Simulation summary

At the r2SCAN meta-GGA level, MnTcO<sub>4</sub> (#14) shows a largest local moment of 2.43 μ_B, a μ_0M_s of 0.00 T and an energetic preference for ferromagnetism over the lowest-lying alternative ordering of -112 meV per magnetic atom.
According to r2SCAN meta-GGA, ThIr2As2 (P4/nmm) has a volume of 18 Å^3/atom.
According to r2SCAN meta-GGA, BaNbO<sub>2</sub>N (#26) has a magnetic moment per atom of 0.0 μB per atom.
When AlOCl (Pmmn) is measured, the volume is 16.71 Å³/atom (diffraction). At the r²SCAN+rVV10 level, AlOCl (#59) shows a volume of 15 Å^3/atom.
According to r²SCAN+rVV10, ordered Cs<sub>1.5</sub>Li<sub>1.5</sub>As (#166) has an E<sub>form</sub> of -0.6 eV per atom.
At the r²SCAN+rVV10 level, KCd4As3 (P4/mmm) shows a B<sub>0</sub> of 33 GPa.
According to HSE06 hybrid DFT, Ca2ScInS4 (Cmmm) has a calculated minimum direct band gap of 1.69 eV.
According to r2SCAN meta-GGA, Li<sub>2</sub>BaPbO<sub>4</sub> (#12) has a theoretical density of 6.32 g/cm³, a decomposition energy (negative if stable) of 122 meV/atom and a cohesive energy of the solid of 4.23 eV per atom.
At the r²SCAN+U level, Cs<sub>3</sub>Fe<sub>3</sub>O<sub>2</sub>Cl<sub>8</sub> (#44) shows an E<sub>form</sub> of -1.6 eV per atom.
At the r2SCAN meta-GGA level, Mo<sub>4</sub>CP<sub>3</sub> (#194) shows an E<sub>form</sub> of -0.5 eV per atom.
According to r²SCAN+rVV10, Th<sub>2</sub>HfTe<sub>7</sub> (#11) has a theoretical density of 7.13 g/cm³ and a cohesive energy of the solid of 4.82 eV per atom.
At the DFT (PBE) level, TlBiF4 (P3121) shows a magnetic moment per atom of 0.0 μB per atom.
Measurements on KCrSe2 (R-3m) find a saturation moment per atom of 0.6825 μB (in a saturating field, 2 K, vibrating-sample magnetometry). At the DFT (PBE) level, KCrSe<sub>2</sub> (#166) shows a magnetic moment per atom of 0.8 μB per atom.
At the a learned potential, which relaxed it where DFT didn't level, Mn<sub>3</sub>Ga<sub>2</sub>O<sub>8</sub> (#8) shows a MLFF-relaxed volume of 10.28 Å^3/atom, a MLFF formation energy at the MLFF-optimized geometry of -2.029 eV per atom and a ML-potential energy above competing phases at the potential's own optimised structure of 54 meV/atom.
At the r2SCAN meta-GGA level, CaRuGe (#129) shows an E<sub>form</sub> of -0.6 eV per atom.
According to r²SCAN+rVV10, Ag<sub>2</sub>Cr<sub>3</sub>(P<sub>2</sub>S<sub>6</sub>)S<sub>4</sub> (#5) (remark: the magnetic order is undecided) has a largest local moment of 2.66 μ_B, a μ_0M_s of 0.07 T and an energetic preference for ferromagnetism over the lowest-lying alternative ordering of -16 meV per magnetic atom.
At the r²SCAN+U+rVV10 level, BiMnO3 (Pc) shows an E<sub>form</sub> of -1.7 eV per atom.
According to r²SCAN+U, YCrGeO<sub>5</sub> (#15) has a magnetic moment per atom of 0.0 μB per atom.
At the r2SCAN meta-GGA level, Zr<sub>3</sub>Ag (#223) shows a magnetic moment per atom of 0.0 μB per atom.
At the r²SCAN+rVV10 level, La2TeCl2 (R-3m) shows a volume of 31 Å^3/atom.
At the r2SCAN meta-GGA level, CuTi3S6 (P-3m1) shows a volume of 18 Å^3/atom.
At the HSE06 hybrid DFT level, BaCd(SO<sub>4</sub>)<sub>2</sub> (#150) shows a magnetic moment per atom of 0.0 μB per atom.
According to r2SCAN meta-GGA, Sr<sub>2</sub>NiIrO<sub>6</sub> (#12) has a theoretical density of 7.19 g/cm³ and a cohesive energy of the solid of 5.17 eV per atom.
According to r²SCAN+rVV10, CsTaB<sub>2</sub>O<sub>6</sub> (#38) has a calculated electronic band gap of 3.9 eV.